| Compound | Space group | System | measured | Functional | Remark | Result |
|---|---|---|---|---|---|---|
| ScAuAg2 | I4/mmm, #139 | - | - | PBEsol | - | mean ρ_0 × λ over crystal directions 15.35 10⁻¹⁶ Ω m²; resistivity–mean free path product in the basal plane 12.10 10⁻¹⁶ Ω m²; ρλ product along [001] 33.11 10⁻¹⁶ Ω m²; Poisson's ratio (Hill) 0.335; polycrystalline longitudinal sound velocity 4.099 km/s; S-wave velocity of the polycrystalline material 2.040 km/s |
| MoPtAl2 | P4/mmm, #123 | - | - | r2SCAN | - | electronic density of states near the Fermi level (within about 0.2 eV) 0.680 states/eV per atom; mean Fermi speed 3.269 10⁵ m/s |
| PbCd3Se2S2 | C2, #5 | - | - | LDA | - | energy relative to the composition-weighted average of PbCd3Se4 and PbCd3S4 in their I-42m forms -7.002 meV per atom; direction-averaged hole mass m_h (harmonic mean) 0.956 m_e |
| IrSiGe | Pmn21, #31 | - | - | HSE12 | - | Debye temperature from elastic wave velocities 402.6 K |
| AlSb | P42/mnm | - | AlSb (F-43m): volume 28.86 Å³/atom (diffraction) | HSE06 | - | atomic volume 30.9 Å³ per atom |
| Bi2S2Te | C2/m, #12 | ε_[100] = +1.5%, uniaxial | - | PET-OMat-S+D3(BJ) (machine-learned potential) | - | min. optical phonon freq. at Γ (imag. as negative) 45.19 cm-1 |
| GeSi5C2 | Pmm2 | - | - | HSE06 | - | atomic volume 14.8 Å³ per atom |
| Cd3In2GaP3Se3 | Cm, #8 | - | - | MACE-MPA-0+D3(BJ) (machine-learned potential) | without LO-TO splitting | highest-frequency Γ mode without LO–TO splitting 330 cm-1 |